First-principles data

| Formula | Space group | System | observed | Method | Remark | Result |
|---|---|---|---|---|---|---|
| Cd4SSeTe2 | R3m, no. 160 | - | - | GGA-PBE | doubtful: the gap is so narrow that the bands may be crossed or inverted | calculated band gap 0.07 eV |
| GaAlAsSb | Pm, no. 6 | - | - | WC | - | E_f -0.23 eV atom⁻¹ |
| aluminum antimonide | R-3m, no. 166 | pressurized to 4 GPa | AlSb (F-43m) at ambient pressure: volume = 28.86 Å³/atom (diffraction) | GGA-PBEsol | - | volume 21.1 Å^3/atom |
| EuZn2Ge2 | P4/nmm | - | - | PBE+U | - | maximum site-projected spin moment 6.730 Bohr magnetons |
| WCrS2Se2 | P3m1, no. 156 | (0001) biaxial strain, ε = -2% | - | PBE+D3(BJ) | - | (0001) out-of-plane strain 0.772 % |
| sodium hydrogen selenate | P2_1/c, no. 14 | - | - | SCAN | doubtful | direction-averaged hole mass mh (harmonic mean) 6.471 mₑ |
| CdCuPF | P-6m2, no. 187 | - | - | LDA | - | volume 16.8 Å^3/atom |
| cubic Cs3Sb | Fm-3m | +1.2% uniaxial strain along [110] | unstrained Cs3Sb (cubic, Fm-3m): density = 4.4 g/cm³ | GGA-PBEsol | - | density 4.653 g/cm3; average nearest-neighbor distance ⟨dNN⟩ 3.913 Å; smallest first-neighbour distance of antimony 3.913 Å; longest Sb bond length in the first coordination shell 3.932 Å; average Poisson strain -0.377 % |